Task: estimate the BLYP result for a (110) film of InP (about 8 Å thick, with As for the outermost P).
Answer: calculated smallest direct gap 1.088 eV

Q: What does GGA-PBEsol give for the S(Se)× defect in Zn3SSeTe [P3m1, #156] (24-atom cell, μ_i = μ_i(pure element))?
A: The defect formation energy is -0.22 eV.

Task: estimate the PET-OMat-S+D3(BJ) (machine-learned potential) result for the V(S)× defect in MoSSe [P-6m2, #187] (24-atom cell, μ_i = μ_i(pure element)).
Answer: defect formation energy 3.52 eV

Task: estimate the HSE06@PBE result for ordered Mg0.8Zn0.2O [C2/m, #12].
Answer: calculated widest gap near the Fermi level 5.480 eV and calculated gap between filled and empty levels 5.480 eV

Q: What does GGA-PBE give for the (11-20) surface of BeZnSTe [R3m] (3.9 Å film)?
A: The surface energy is -0.03 J/m2.

Q: What does GGA-PBE give for the Pb(i)× defect in Pb2Si3C5 [C2, #5] (30-atom simulation cell)?
A: The largest shift of a host atom is 2.247 Å.

Q: What does DFT-LDA give for a (100)-oriented surface of InAl2AsSb2 [I-4m2, #119] (6.4 Å thick)?
A: The surface energy is 0.69 J/m2.

Task: estimate the GGA-PBE result for the (010) surface of M'-YTaO4 [P2/c] (16.6 Å film).
Answer: mean distance to the nearest neighbour 1.971 Å, distance between the film's outermost nuclei 15.65 Å and shortest distance between two atoms 1.845 Å

Task: estimate the r2SCAN+D3(BJ)-ATM result for a (10-10)-oriented surface of LaYO3 [R32, #155] (6.9 Å thick).
Answer: electron affinity 1.34 eV

Task: estimate the r2SCAN+D3(BJ) result for a (11-20)-oriented surface of ordered HgS0.5Te0.5 [R3m, #160] (8.8 Å thick).
Answer: electron affinity 4.40 eV

Task: estimate the HSE06@PBE result for a (010)-oriented surface of ZnSnAsP [Cc, #9] (4.1 Å thick).
Answer: calculated band gap 1.64 eV

Q: What does PET-MAD-S 1.6 (machine-learned potential) give for Mg3AlBS6 [Pmn2_1, #31]?
A: The shear modulus (Hill average) is 26.02 GPa, the Young's modulus (Hill average) is 67.08 GPa, the highest zone-centre vibration of the computed cell is 817.8 cm⁻¹, the energy of mixing from Mg3B2S6 and Mg3Al2S6 in the Pnnm structure is 6.581 meV/atom, the Poisson's ratio (Hill average) is 0.289 and the longitudinal speed of sound in a polycrystal is 6.119 km/s.

Q: What does MACE-MPA-0 (machine-learned potential) give for the S(Se)× defect in Cd2Zn2S3Se [P3m1, #156] (32-atom cell, μ_i = μ_i(pure element))?
A: The defect formation energy is -0.19 eV.

Task: estimate the GGA-PBE result for a (110)-oriented surface of CsCl-type RhAl (10.6 Å thick).
Answer: work function 4.84 eV

Q: What does LDA+U give for the (001) surface of karrooite (MgTi2O5) [Cmcm] (10.0 Å film)?
A: The ionization energy is 6.21 eV.

Task: estimate the rev-vdW-DF2 result for the Ga(Ge) defect in GeBiSbTe4 [R3m, #160] (1 of 4 replaced).
Answer: substitution energy -0.13 eV

Q: What does PBE+D3 give for the (001) surface of Au6Ag [C2/m] (19.1 Å film) (remark: doubtful: it includes the strain energy of another functional's geometry)?
A: The surface energy is 1.69 J/m2.

Task: estimate the GGA-PBE result for the V(Ga)× defect (next to 6 O) in Ga3NO3 [R-3m, #166] (28-atom simulation cell).
Answer: mean outward shift of the defect site's first shell of neighbours 0.158 Å and largest shift of a host atom 0.191 Å

Q: What does SevenNet-0 (machine-learned potential) give for HfZr2CN2 [I4mm, #107]?
A: The elastic constant C44 is 94.71 GPa.

Q: What does PET-OMAD-S (machine-learned potential) give for KAg3Se2 [C2/m]?
A: The volume is 23.1 Å³/atom.
Experimentally, KAg3Se2 (C2/m) has a volume of 23.98 Å³/atom (diffraction).

Q: What does revPBE+D3(BJ) give for MgCdO2 [P4/mmm]?
A: The volume is 11.8 Å³/atom.

Q: What does optB88-vdW give for a (110)-oriented surface of SiO2 [I-4, #82] (12.5 Å thick) (remark: doubtful: it includes the strain energy of another functional's geometry)?
A: The surface energy is 1.74 J/m2.
Experiment gives SiO2 (amorphous) a mean surface energy of 0.26 J/m² (296 K, total surface energy (enthalpy), heat of solution).

Task: estimate the r2SCAN+rVV10 result for In8AlGaAs10 [Pm, #6] (remark: doubtful: it includes the strain energy of another functional's geometry).
Answer: energy of formation -0.37 eV/atom

Q: What does DFT-LDA give for a (100)-oriented surface of TiSi [Cmmm, #65] (9.1 Å thick)?
A: The work function is 3.80 eV.

Q: What does r2SCAN0 give for Sb2Te3 [C2/m]?
A: The calculated band gap is 1.08 eV.
When Sb2Te3 (tetradymite, R-3m) is measured, the band gap is 0.3 eV (298 K).

Task: estimate the GGA-PBEsol result for a (10-10)-oriented surface of 4H-SiC (5.3-Å-thick slab passivated with hydrogen).
Answer: electron affinity 2.05 eV

Task: estimate the GLLB-SC result for W2Mo2Se7Te [Pm] (remark: doubtful).
Answer: mean electron mass 0.58 m_e

Q: What does DFT-LDA give for the Fe(Mo) defect in MoNbTe4 [P-6m2, #187] (1 of 4 replaced)?
A: The density of states within about 0.4 eV of the Fermi level is 0.614 states/eV per atom, the spin polarisation near the Fermi level is 11.30 %, the net spin moment of the cell is 1.525 μB and the largest spin moment on one atom is 1.949 μB.

Q: What does SevenNet-0 (machine-learned potential) give for a (110)-oriented surface of half-Heusler MnNiAs (8.0 Å thick)?
A: The surface energy is 1.15 J/m2.

Q: What does GGA-PBE give for ordered TiSi0.5Ge0.5 [C2/m, #12] (at a (001) biaxial strain of +2.4%, indices referred to the ordered structure's axes)?
A: The lattice constant a is 4.545 Å, the lattice constant b is 3.767 Å and the lattice constant c is 7.442 Å.

Q: What does r2SCAN+rVV10 give for the H(i)× defect in CrPb2O5 [C2/m, #12] (32-atom simulation cell)?
A: The net spin moment of the cell is 1 μB and the largest spin moment on one atom is 0.702 μB.

Task: estimate the HSE result for Bi substituting for Zn (site 3 of 3) in Mg2Zn3Te5 [Cm] (1 in 9).
Answer: net spin moment of the cell 1 μB and largest spin moment on one atom 0.227 μB